First-principles data

* dilead trioxide (Pb2O3) (P21/c, #14): optB88-vdW computed minimum vertical gap between the valence and conduction bands 1.12 eV
* rhombohedral nickel subsulphide: BEEF-vdW v_L 5.65 km s⁻¹, v_T 3.00 km s⁻¹, Debye temperature T_D 415 K
* wurtzite InN (P63mc): r²SCAN lattice parameter a 3.547 Å, cell parameter along the c axis 5.723 Å; vs experimental value: a = 3.533, c = 5.692 Å
* chalcopyrite AIS: PBE0 computed E_g 2.17 eV; vs experimental value: band gap 1.87 eV (tetragonal chalcopyrite)
* CaC2-type LuC2 (I4/mmm): optB88-vdW lattice parameter a 3.565 Å, cell parameter along the c axis 6.041 Å; vs experimental value: a = 3.563, c = 5.964 Å (diffraction)
* alpha-zirconium: vdW-DF3-opt2 isotropic modulus of rigidity 32.4 GPa, isotropic Young's modulus 87.7 GPa, ν (polycrystalline) 0.352, C11 148 GPa, C12 68.5 GPa, C13 71.5 GPa; vs experimental value: shear modulus 34.5 GPa (hcp), Young's modulus 90 GPa, Poisson's ratio 0.33 (298 K, crystal bar), C11 143.4 GPa (single crystal, ultrasonic), C12 73.04 GPa (α (hcp), single crystal, 298 K, adiabatic), C13 65.3 GPa (single crystal, ultrasonic)
* potassium fluoride (KF) (Fm-3m, #225): optB86b-vdW long-wavelength transverse optical (TO) phonon frequency 192 1/cm; vs experimental value: zone-centre TO phonon 190 cm⁻¹ (cubic)
* chromium(III) oxide chloride (CrOCl) (Pmmn, #59): vdW-DF2 C33 31.0 GPa, C44 11.9 GPa, C66 46.8 GPa
* Heusler Ru2TiSn (Fm-3m, #225): HSE06+D3 ΔE_f -0.95 eV/atom
* TaMn2 (P63/mmc): BEEF-vdW Ta spin moment 0.06 μ_B, Mn spin moment 1.24 μ_B
* AgAuTe4 (P2/c): r2SCAN+rVV10 lattice parameter a 8.928 Å, cell length b 4.510 Å, cell parameter along the c axis 10.204 Å, angle between the a and c axes 124.06 °; vs experimental value: b = 4.478 Å (X-ray structure refinement, on the paper's own axes)
* sillenite bismuth silicon oxide: r²SCAN isotropic modulus of rigidity 31.1 GPa, isotropic Young's modulus 80.2 GPa, ν (polycrystalline) 0.290, C11 129 GPa, C12 30.6 GPa, C13 30.6 GPa; vs experimental value: shear modulus 33 GPa, Young's modulus 84 GPa, Poisson's ratio 0.28, C11 129 GPa (sillenite), C12 29.4 GPa (sillenite)
* AsSeI (P21/c, #14), r2SCAN+rVV10 optimized structure: G0W0@r2SCAN computed E_g 2.24 eV
* tetragonal FeTe (P4/nmm): B3LYP computed E_g 1.64 eV
* Cu12Sb4S13 (I-43m): BEEF-vdW compression modulus 48 GPa; vs experimental value: bulk modulus 56.4 GPa (cubic tetrahedrite, low-pressure region, synchrotron X-ray diffraction in diamond anvil cell)
* europium(III) phosphate (EuPO4) (P21/c, #14): HSEsol Eu spin moment 5.91 μ_B
* rock-salt strontia, at the r2SCAN geometry: PBE0 computed minimum vertical gap between the valence and conduction bands 5.63 eV; vs experimental value: smallest direct gap 5.79 eV (at X, at an unstated temperature, by optical measurements, on a single crystal)
* BaIn2O4 (P21/c), on the r2SCAN structure: G0W0@r2SCAN computed minimum vertical gap between the valence and conduction bands 3.09 eV; vs experimental value: band gap 2.8 eV (monoclinic, powder, diffuse reflectance)
* Li2O (Fm-3m): PBE+D3 computed E_g 5.11 eV; vs experimental value: band gap 8.0 eV (single crystal)
* LiMgVO4 (Cmcm, #63): BLYP total (electronic + ionic) dielectric constant 10.0; vs experimental value: static permittivity 9.1 (microwave dielectric measurement)
* hexagonal yttrium indate (P63cm, #185): PBE clamped-ion dielectric permittivity ε(∞) 4.47
* chromous chloride (CrCl2) (Pnnm, #58): HSE06 ΔE_f -1.48 eV/atom; vs experimental value: formation enthalpy -395.4 kJ/mol (orthorhombic, 298 K)
* titanite-type CaSi2O5 (C2/c): r²SCAN compression modulus 181 GPa; vs experimental value: bulk modulus 178.2 GPa (titanite structure, A2/a, isothermal, high-pressure phase, K' fixed at 4, high-pressure X-ray diffraction)
* rock-salt hafnium mononitride: MACE-MPA-0 (a learned potential that was trained on PBE), at its own relaxed structure and not DFT's volume 11.7 Å^3/atom; vs experimental value: volume 11.53 Å³/atom (diffraction)
* titanium(III) oxybromide (TiOBr) (Pmmn, #59): LDA volume 16.8 Å^3/atom; vs experimental value: volume 18.77 Å³/atom (diffraction)
* rock-salt barium monoselenide (Fm-3m, #225): r2SCAN+D3 maximum Gamma-point phonon wavenumber with the LO-TO correction 175 1/cm, ω_LO(q → 0) 175 1/cm; vs experimental value: zone-centre LO phonon 156 cm⁻¹
* TlAsSe2 (P21/c), on the r2SCAN+rVV10 structure: CAM-B3LYP computed E_g 3.88 eV
* magnesium aluminum oxide spinel: r²SCAN (remark: the highest polar mode's) long-wavelength transverse optical (TO) phonon frequency 680 1/cm
* CdI2-type cobalt dibromide: LDA isotropic modulus of rigidity 17.4 GPa, isotropic Young's modulus 44.2 GPa, ν (polycrystalline) 0.269, C11 96.9 GPa, C12 32.5 GPa, C13 13.6 GPa
* neodymium sesquitelluride (Nd2Te3) (Pnma, #62): optB86b-vdW ΔE_f -1.50 eV/atom; vs experimental value: Nd2Te3 (phase not stated): formation enthalpy -190 kcal/mol (298 K)
* alpha-Sn (Fd-3m): r2SCANh (remark: without LO-TO splitting) highest Γ-point phonon frequency 195 1/cm; vs experimental value: Sn (alpha (diamond cubic), Fd-3m): highest zone-centre phonon 196.7 cm⁻¹ (film, 300 K, Raman mapping)
* BaV2O6·H2O (P212121): PET-MAD, Reuss's bound at 300 K, on a structure that the potential relaxed and DFT didn't compression modulus 30 GPa